Simulation summary

| Crystal | Symmetry | System | Functional | Remark | Volume [Å³/atom] | experiment |
|---|---|---|---|---|---|---|
| monoclinic CsHF | No. 12 | pressurized to 1.5 GPa | SOGGA | - | 20 | - |
| orthorhombic TaZr2MoP4 | No. 25 | - | OFR2 | - | 17 | - |
| Zr8Co3Ni | P422 | - | EAM (force field) | - | 18 | - |
| SrSe | P63/mmc | - | r2SCAN+rVV10 | - | 31 | SrSe (Fm-3m): volume = 30.23 Å³/atom (diffraction) |
| hexagonal MnAu5 | No. 189 | - | r2SCAN meta-GGA | - | 17 | - |
| rhombohedral Sr2SSe | No. 160 | - | DFT (PBEsol) | - | 28 | - |
| rhombohedral BaZn2Al | No. 166 | - | PET-MAD-S 1.6 (machine-learned potential) | - | 25 | - |
| monoclinic CsKScBiTe4 | No. 10 | - | HSE06 hybrid DFT | - | 37 | - |
| trigonal Mn2CoNi9 | No. 164 | - | r2SCAN meta-GGA | - | 11 | - |
| CsRbK2OI2 | I4mm | - | SevenNet-l3i5 (machine-learned potential) | - | 40 | - |
| Y2ZnGe3 | P-6m2 | - | r2SCAN+SOC | - | 21 | - |
| tetragonal MgCdSi2P4 | No. 82 | (001)-plane biaxial strain: -2.4% | DFT (PBEsol) | - | 20 | - |
| orthorhombic CuSi2P3 | No. 44 | - | r2SCAN meta-GGA | - | 18 | - |
| HfZrZn2Cu2Al2 | P-4m2 | - | PET-OMAD-S (machine-learned potential) | - | 15 | - |
| orthorhombic AgHg2BSe2S2 | No. 31 | - | BEEF-vdW | - | 24 | - |
| orthorhombic WAl2 | No. 63 | pressurized to 3 GPa | optB86b-vdW | - | 15 | - |
| tetragonal Cd2GeSiSb4 | No. 82 | - | PET-MAD-S 1.6 (machine-learned potential) | - | 31 | - |
| cubic Ti8CN | No. 225 | - | PET-MAD-S 1.6 (machine-learned potential) | - | 15 | - |
| SrCu2P | I-4m2 | - | PET-OMat-S (machine-learned potential) | - | 20 | - |
| rhombohedral W2NiAl3 | No. 166 | ε_[0001] = -1.5%, uniaxial | DFT (PBEsol) | - | 13 | - |
| AuLaO2 | R-3m | - | MS2 | - | 19 | - |
| triclinic WRu | No. 2 | - | DFT (PBEsol) | doubtful: it relaxed to a cell whose proportions differ from the given one's by over 8% | 15 | - |
| orthorhombic KAuS | No. 63 | - | vdW-DF3-opt2 | - | 26 | volume = 26.89 Å³/atom (diffraction) |
| monoclinic Nb2Pd | No. 12 | - | r2SCAN meta-GGA | - | 17 | - |